In experiments on SrBr2 (P4/n), the volume is 32.22 Å³/atom (diffraction). With r2SCAN+rVV10, we obtain for strontium dibromide in Pnma an average volume per atom of 29.9 Å^3/atom.

Calculations on Tl4Sn2SiO3(PO4)2 in P21 with r2SCAN+rVV10 yield a rigidity modulus of 8.4 GPa and an E of 22.6 GPa.

Calculations on the sodium mercury iodide Na2HgI4 in I-42m with DFT-r2SCAN yield a clamped-ion dielectric permittivity ε(∞) of 3.57.

Calculations on MgIn2 in Cmmm with r2SCAN with the coupling to phonons yield a Sommerfeld constant γ from r2SCAN of 4.20 mJ/(mol K²).

Calculations on diindium tritelluride in Imm2 with r2SCAN with spin-orbit coupling yield a fraction of the CBM spin texture along a single axis (r2SCAN) of 100 %, a r²SCAN spin-splitting energy ΔE at the CBM of 7 meV, a uniaxial share of the spin texture around the valence band maximum, calculated with r2SCAN of 89 %, a VB-edge spin splitting Δv from r2SCAN of 7 meV and a r2SCAN Rashba coefficient αR at the CBM of 0.50 eV Å.

With PBEsol, harmonic, we obtain for Zr2B2S in P63/mmc a lowest non-acoustic phonon frequency at Γ using the PBEsol functional (negative values denote imaginary modes) of 115 1/cm, a GGA-PBEsol frequency of the top Gamma-point phonon excluding the LO shift of 682 1/cm, a lowest cell-doubling zone-boundary phonon frequency from PBEsol (imaginary frequencies given as negative) of 66 1/cm, a most negative imaginary-mode wavenumber calculated with the PBEsol functional (0 if none) of 0 1/cm, an ω_max (PBEsol phonons) of 690 1/cm and an average phonon frequency (PBEsol) of 378 1/cm.

Calculations on thallium hexachlorohafnate in R-3 with r2SCAN+rVV10 yield a total magnetic moment per atom of 0.00 μB per atom.

Calculations on LaCI in C2/m with DFT-r2SCAN yield a heat of formation of -1.10 eV atom⁻¹.